DFT results

We ran hybrid DFT (HSE06) on Fe₆BSi₂ (P6̄2m) (ε_biax = +3% in the (0001) plane, all other strains zero) and found that its calculated band gap is 0.00 eV.
We ran PET-OMat-S (machine-learned potential) on SrAu₄Sn (F4̄3m) and found that its longitudinal speed of sound in a polycrystal is 2.779 km/s, its transverse speed of sound in a polycrystal is 1.065 km/s and its elastic Debye temperature is 128.0 K.
When TiNi₂B₄ (Immm) is calculated with MACE-MPA-0 (machine-learned potential), the energy of formation is -0.57 eV/atom.
We ran DFT-PBEsol on NaAlSi (P4/nmm) and found that its calculated band gap is 0.00 eV. Measurements on it find a band gap of 0 eV (a metal, no gap).
When Ir₂Cu₂Al₃ (I4mm) is calculated with PET-OMat-S (machine-learned potential), the elastic constant C44 is 105.8 GPa and the Poisson's ratio (Hill average) is 0.335.
We ran WC on Sr₂ScRuO₆ (P1̄) and found that its density of states within about 0.2 eV of the Fermi level is 0.253 states/eV per atom, its spin polarisation near the Fermi level is 40.73 % and its largest spin moment on one atom is 1.546 μB. When Sr2ScRuO6 (P21/c) is measured, the ordered moment is 1.97 μB (for Ru, 3 K, neutron powder diffraction).
We ran TM on Au₈Al (C2/m) and found that its calculated band gap is 0.00 eV.
We ran PET-MAD-S 1.6 (machine-learned potential) on Rb2BaCd2S4 (C2/m) and found that its lowest optical phonon at the zone centre (negative if imaginary) is 34.08 cm⁻¹.
We ran rMS-RPBEl on A15 Mo₃Si (+3% (001) biaxial strain) and found that its calculated band gap is 0.00 eV. Experimentally, unstrained Mo3Si (Pm-3n) has a band gap of 0 eV (a metal, no gap).
When In₄SnSb₂Se (I4̄2m) is calculated with DFT-PBEsol, the shear modulus (Hill average) is 18.76 GPa, the Young's modulus (Hill average) is 48.66 GPa, the elastic constant C11 is 55.89 GPa, the elastic constant C12 is 32.58 GPa, the elastic constant C13 is 31.55 GPa and the elastic constant C33 is 56.74 GPa.
We ran DFT-PBEsol on LaAgSeSO₈ (P3m1) (remark: doubtful) and found that its hole mass (harmonic mean over directions) is 4.215 m_e.
We ran MVS on HfPdCu (I4mm) (-0.5% (110) biaxial strain) and found that its calculated band gap is 0.00 eV.
We ran DFT-PBEsol on Ga₂SSeTe (Cm) and found that its calculated smallest direct gap is 0.597 eV.
We ran hybrid DFT (HSE06) on TiW2Se4Te2 (P3m1) and found that its density of states within about 0.2 eV of the Fermi level is 0.193 states/eV per atom.
When Y₄AlSb₅ (I4/m) is calculated with MACE-MPA-0 (machine-learned potential), the energy of formation is -0.81 eV/atom.
When Fe₁₃Ge₃ (Pm3̄m) (uniaxially strained by +3% along [111], zero transverse strain) is calculated with PET-OMat-S (machine-learned potential), the energy relative to the unstrained cell is 8.342 meV/atom and the uniaxial stress, positive in tension is 7.161 GPa.
When Cr4AgZnTe8 (F-43m) is calculated with DFT (r2SCAN), the density of states within about 0.4 eV of the Fermi level is 0.260 states/eV per atom, the spin polarisation near the Fermi level is 27.43 %, the shear modulus (Hill average) is 19.08 GPa, the Young's modulus (Hill average) is 51.42 GPa, the elastic constant C11 is 79.78 GPa and the elastic constant C12 is 44.26 GPa.
We ran MACE-MPA-0 (machine-learned potential) on Y3CuSnSe7 (P63) and found that its volume is 24.9 Å³/atom.
We ran PET-OMat-S (machine-learned potential) on GaBN₂ (R3m) and found that its shear modulus (Hill average) is 116.2 GPa, its Young's modulus (Hill average) is 298.2 GPa, its elastic constant C11 is 342.4 GPa, its elastic constant C12 is 190.9 GPa, its elastic constant C13 is 94.69 GPa and its elastic constant C33 is 639.3 GPa.
When Hf3TiC2S2 (P-3m1) (+1.2% biaxial strain in the (0001) plane) is calculated with DFT-PBEsol, the energy relative to the unstrained cell is 4.558 meV/atom and the mean in-plane stress, positive in tension is 4.369 GPa.
We ran hybrid DFT (HSE06) on AlN (F-43m) (at 9 GPa) (remark: doubtful) and found that its hole mass (harmonic mean over directions) is 0.671 m_e.
We ran DFT (LDA) on PuZn2 (Fd-3m) and found that its volume is 17.0 Å³/atom. As measured, it has a volume of 19.47 Å³/atom (diffraction).
When Hf₃Zr₂SSe₉ (P3m1) is calculated with PET-OMat-S+D3(BJ) (machine-learned potential) (remark: without LO-TO splitting), the top optical phonon is 298 cm-1.
We ran M08-SO on CdTiO3 (Pnma) (-1.6% uniaxial strain along [001]) and found that its calculated smallest direct gap is 7.091 eV and its median energy of the optical transitions is 11.03 eV. In experiments on unstrained CdTiO3 (Pnma), the band gap is 2.8 eV (powder, diffuse reflectance).